Simulation summary

BiTeF [P63mc] by SOGGA -> cell volume per atom 26.2 A^3/atom
Pt5Sn [P-1, triclinic] by GGA-PBEsol -> cell volume per atom 15.7 A^3/atom
MgHg3S3Se [R3m, rhombohedral] by GGA-PBEsol -> cell volume per atom 25.6 A^3/atom
Au2CdSiTe4 [I-42m, tetragonal] by MS1 -> cell volume per atom 30.2 A^3/atom
KGaTe2 [I4/mcm, tetragonal] by BEEF-vdW -> cell volume per atom 34.4 A^3/atom
Al8P4As3Sb [P3m1], -1.5% uniaxial strain along [11-20] by r²SCAN+SOC -> cell volume per atom 22.2 A^3/atom
CaMgSn [P4/nmm, tetragonal] by DFT-LDA -> cell volume per atom 25.7 A^3/atom; vs observed: CaMgSn (Pnma): volume 26.68 Å³/atom (diffraction)
Ga5AlP2As4 [R3, rhombohedral], +3.6% axial strain in the [1-100] direction by GAM -> cell volume per atom 23.8 A^3/atom
CoPd [P4/mmm] by OFR2 -> cell volume per atom 12.8 A^3/atom
delafossite PdCoO2 [R-3m] by AM05 -> cell volume per atom 10.1 A^3/atom
BaPtSn2Si [I4mm, tetragonal] by HSE06 hybrid DFT -> cell volume per atom 24.2 A^3/atom
Cu2Ge4Sb5As [Cm, monoclinic] by r2SCAN meta-GGA -> cell volume per atom 26.7 A^3/atom